Computed values

compound; symmetry; system; measured; functional; remark; result
2H-Si0.5Ge0.5; -; +3.6% biaxial strain in (0001), no Poisson relaxation; -; vdW-DF-cx; -; lowest optical phonon at the zone centre (negative if imaginary) 67.07 cm⁻¹
FeSi-type RuSi; P213; +1.5% biaxial strain in the (001) plane, other dimensions held; -; CHGNet 0.3.0 (machine-learned potential); without LO-TO splitting; highest zone-center phonon frequency 222 cm⁻¹
rock-salt vanadium(IV) carbide; #225; -; Poisson's ratio = 0.22 (cubic); r2SCAN; -; "elastic constant C44 215.2 GPa; Poisson's ratio (Hill average) 0.209; longitudinal speed of sound in a polycrystal 10.40 km/s; transverse speed of sound in a polycrystal 6.310 km/s; elastic Debye temperature 999.9 K"
Mo3ReS8; #187; -; -; PBE+D3(BJ); -; "lattice constant a 3.148 Å; lattice constant c 24.02 Å; density 5.885 g/cm³; mean distance to the nearest neighbour 2.398 Å; shortest distance from Re to its first shell of neighbours 2.394 Å; longest distance from Re to its first shell of neighbours 2.394 Å"
LiMg14SbO16; P4/mmm; -; -; PBEsol; -; "lattice constant a 8.552 Å; lattice constant c 4.282 Å; density 3.844 g/cm³; mean distance to the nearest neighbour 2.059 Å; shortest distance from Sb to its first shell of neighbours 2.141 Å; longest distance from Sb to its first shell of neighbours 2.239 Å"
GeCSi10; #8; -; -; r2SCAN; -; calculated band gap 0.18 eV
HfTaMoC3; #164; -; -; r2SCAN; -; "lattice constant a 3.179 Å; lattice constant c 15.48 Å; density 12.05 g/cm³; mean distance to the nearest neighbour 2.224 Å; shortest distance from Ta to its first shell of neighbours 2.228 Å; longest distance from Ta to its first shell of neighbours 2.235 Å"
α-trizinc diphosphide; -; ε_[110] = -1%, uniaxial; unstrained Zn3P2 (P42/nmc): volume = 18.59 Å³/atom (diffraction); PBE; -; volume 18.8 Å³ per atom
EuGeN2; #156; -; -; r2SCAN; doubtful; "density of states within about 0.2 eV of the Fermi level 0.601 states/eV per atom; spin polarisation near the Fermi level 85.89 %"
Ge5Si9; #160; -1.5% (0001) biaxial strain; -; MACE-MPA-0 (machine-learned potential); -; "energy relative to the unstrained cell 5.646 meV/atom; mean in-plane stress, positive in tension -2.886 GPa"
MgCrPBr; #25; [010]–[001] shear strain: +3%; -; PET-OMat-S (machine-learned potential); -; "energy relative to the unstrained cell 0.966 meV/atom; shear stress 0.402 GPa"
tungstia (WO3); #221; ε_[110] = -2%, uniaxial; -; PET-OMAD-S (machine-learned potential); -; "energy relative to the unstrained cell 3.745 meV/atom; uniaxial stress, positive in tension -4.181 GPa"
FeIrMn2; Fm-3m; -1% uniaxial strain along [001]; -; MS2; -; net magnetic moment 1.76 μB per atom
SnWS3Se; #156; -; -; r²SCAN+rVV10; -; density of states within about 0.2 eV of the Fermi level 0.248 states/eV per atom
Ge2Si; #119; -; -; PBE0@PBE; -; calculated smallest direct gap 1.588 eV
tetragonal argentic oxide; -; +1.5% (100) biaxial strain; -; PBEsol+D3(BJ); doubtful: the gap is so narrow that the bands may be crossed or inverted; calculated smallest direct gap 0.332 eV
3C-SiC; F-43m; -; band gap = 2.39 eV (3C); PBEsol; -; calculated band gap 1.26 eV
CaSnF6; #148; -; -; PBE; -; mean electron effective mass 0.79 electron masses
HfSn3S3Se5; #6; -; -; PBE+D3(BJ); -; formation energy -0.66 eV per atom
La2ScAlO6; #87; +1.6% biaxial strain in (001), no Poisson relaxation; -; MACE-MPA-0 (machine-learned potential); -; "energy relative to the unstrained cell 7.075 meV/atom; mean in-plane stress, positive in tension 5.554 GPa"
ordered ZrSe0.5Te1.5; #156; +1% (0001) biaxial strain; -; LDA; -; "energy relative to the unstrained cell 1.690 meV/atom; mean in-plane stress, positive in tension 1.137 GPa"
titanium orthosilicate (TiSiO4); #65; +0.5% (001) biaxial strain; -; rigid-ion Morse (force field); -; "energy relative to the unstrained cell 0.636 meV/atom; mean in-plane stress, positive in tension 2.141 GPa"
barium ditelluride (BaTe2); #140; -1% (001) biaxial strain; -; PBE; -; lowest optical phonon at the zone centre (negative if imaginary) -30.13 cm⁻¹
rutile hafnium(IV) oxide; -; +0.8% (001) biaxial strain; unstrained HfO2 (P21/c): volume = 11.53 Å³/atom (diffraction); rSCAN; -; volume 12.5 Å³ per atom
W2TeReO12; #47; -; -; PBEsol; -; formation energy -1.69 eV per atom
CoNiSnSi; P4mm; -; -; PBEsol+SOC; doubtful; density of states within about 0.2 eV of the Fermi level 0.534 states/eV per atom
alpha-NaAlO2; R-3m; -; NaAlO2 (Pna21): refractive index = 1.566 (at 589 nm); PBE; -; "mean electronic relative permittivity 2.972; long-wavelength refractive index (mean over directions) 1.724"
cubic strontium titanium trioxide; -; pressurized to 3 GPa; SrTiO3 (Pm-3m): electron mass = 1.8 mₑ (roughly, a density-of-states mass, at light doping, below 9 K, from the electronic specific heat, on Nb-doped single crystals); PBE; -; mean electron effective mass 0.55 electron masses
Sn3Sb; #6; lattice parameters set to Bi3Sb values; -; r2SCAN; -; density of states within about 0.2 eV of the Fermi level 0.584 states/eV per atom
HfCo2P12; C2/c; -; -; PBE; -; "lattice constant a 16.71 Å; lattice constant b 5.752 Å; lattice constant c 10.84 Å; β of the conventional cell 117.7 °"
Li6CS; #187; +3% (0001) biaxial strain; -; PBE; -; "lattice constant a 4.112 Å; lattice constant c 7.196 Å; density 1.350 g/cm³; mean distance to the nearest neighbour 2.201 Å; shortest distance from S to its first shell of neighbours 2.374 Å; longest distance from S to its first shell of neighbours 2.831 Å"
W3Re; #123; -; -; rSCAN; -; "density of states within about 0.2 eV of the Fermi level 0.609 states/eV per atom; mean Fermi velocity 5.799 10⁵ m/s"